Within r²SCAN+rVV10, NiTiF₈ (space group P4̄2₁m, no. 113) is found to have a heat of formation of -2.61 eV/atom.
Within DFT (r2SCAN), Co3Pt4Si (space group Cmmm) (remark: the magnetic order is undecided) is found to have a maximum magnetic moment on an individual atom of 2.10 μ_B, a saturation magnetic polarisation Js of 0.66 T, a magnitude of the spin polarization at the Fermi level of 45 % and an energetic preference for ferromagnetism over the lowest-lying alternative ordering of 3 meV per magnetic atom.
cadmium zirconate (space group Pna2₁, no. 33) was studied in DFT (r2SCAN), where its heat of formation equals -2.71 eV/atom.
Within hybrid DFT (HSE06), Ho₂MgGeO₆ (space group Pca2₁, no. 29) is found to have a mean atomic volume of 12.3 A^3/atom.
TaRhTe₂ (space group P2/c, no. 13) was studied in DFT (r2SCAN), where its density ρ equals 8.76 g/cc, its E_coh per atom equals 4.92 eV/atom and its density of states at the Fermi level equals 0.254 per eV per atom.
Ba₂Ir₃O₈ (space group C2/m, no. 12) was studied in DFT (r2SCAN), where its mean atomic volume equals 15.1 A^3/atom.
CaCu₄Sn (space group F4̄3m, no. 216) (face: (1 0 0)) was studied in DFT (PBEsol), where its ⟨γ⟩_Wulff equals 1.33 J/m^2, its degree of flatness of the equilibrium particle shape equals 1, its Wulff shape elongation equals 1, its Wulff shape sphericity Ψ equals 0.98, its 5 nm particle formation energy equals -0.068 eV/atom and its relative area of the {100} form in the equilibrium morphology equals 8 %.
Ag₃ThO₄ (space group Pm3̄n, no. 223) was studied in DFT (r2SCAN), where its compression modulus equals 152 GPa.
Within DFT (r2SCAN), delafossite palladium cobaltate is found to have a mean atomic volume of 10.2 A^3/atom.
Within r²SCAN+rVV10, Tl₂ThTe₃ (space group P2₁/m, no. 11) is found to have a heat of formation of -0.91 eV/atom.
Within DFT (r2SCAN), Li₂Sm₂Ge₃ (space group Cmcm, no. 63) is found to have a mean atomic volume of 19.9 A^3/atom. Experimentally, it has a volume of 19.75 Å³/atom (200 K, diffraction).
strontia (space group P6₃/mmc, no. 194) was studied in hybrid DFT (HSE06), where its theoretical band gap equals 4.54 eV. Measurements on SrO (Fm-3m) find a band gap of 5.7 eV.
NaSr3Ge2Ta2O12 (space group Pn-3m) was studied in DFT (r2SCAN), where its heat of formation equals -2.70 eV/atom.
CeMgZr₃N₆ (space group R3m, no. 160) was studied in DFT (r2SCAN), where its shear modulus equals 75 GPa and its Young's modulus E equals 197 GPa.
Within DFT (r2SCAN), ZrSnSi (space group P4/nmm, no. 129) is found to have a density ρ of 6.41 g/cc, an E_coh per atom of 4.95 eV/atom and a density of states at the Fermi level of 0.536 per eV per atom.
Within DFT (PBEsol), ZrGeO4 (space group I41/a) is found to have a heat of formation of -2.64 eV/atom.
a (31̄2̄1)-oriented CsAgTe surface (space group R3̄, no. 148) was studied in r²SCAN+rVV10 (remark: perhaps lowered by a distortion), where its specific surface energy equals 0.29 J/m^2.
LaAl₃C₃ (space group P6₃mc, no. 186) was studied in hybrid DFT (HSE06), where its theoretical band gap equals 0.48 eV.
KCu₅Si₃ (space group Cmcm, no. 63) was studied in DFT (r2SCAN), where its mean atomic volume equals 15.6 A^3/atom.
copper(II) tantalate (space group P1, no. 1) was studied in DFT (r2SCAN), where its heat of formation equals -2.52 eV/atom.
Within r²SCAN+rVV10, TlIn₃P₄ (space group I4̄2m, no. 121) is found to have a mean atomic volume of 25.9 A^3/atom.
Rh₃In₅GaTe (space group Fmm2, no. 42) was studied in DFT (r2SCAN), where its mean atomic volume equals 20.2 A^3/atom.
Within DFT (r2SCAN), Fe₃Pt₂Ga (space group Immm, no. 71) is found to have a mean atomic volume of 13.6 A^3/atom.
Sr2Fe2GeO7 (space group P21) was studied in r²SCAN+U, where its heat of formation equals -2.36 eV/atom.
Within DFT (r2SCAN), KGd₂Ru₈Si₄As₄ (space group P4/mmm, no. 123) is found to have a heat of formation of -0.67 eV/atom.
Within DFT (r2SCAN), a (110)-oriented SrSnTe₂ surface (space group Fd3̄m, no. 227) is found to have a specific surface energy of 0.33 J/m^2.
Fe10CoZn (space group P4/mmm) was studied in DFT (r2SCAN), where its mean atomic volume equals 11.8 A^3/atom.
SrNb₂Se₄ (space group Pbcm, no. 57) (start: r²SCAN) was studied in GW (G0W0@r²SCAN), where its theoretical band gap equals 1.01 eV.
Within DFT (r2SCAN), MgZr₄O₉ (space group I4̄, no. 82) is found to have a mean atomic volume of 11.5 A^3/atom.
YFe₅As (space group P4/nmm, no. 129) was studied in DFT (r2SCAN), where its compression modulus equals 118 GPa.
Ba2AlTaO6 (space group R-3m) was studied in hybrid DFT (HSE06), where its magnetic moment equals 0.00 μB per atom.
Within DFT (r2SCAN), CsRb₃Ba₄Zr₄Nb₄O₂₄ (space group P4̄3m, no. 215) is found to have a heat of formation of -3.15 eV/atom.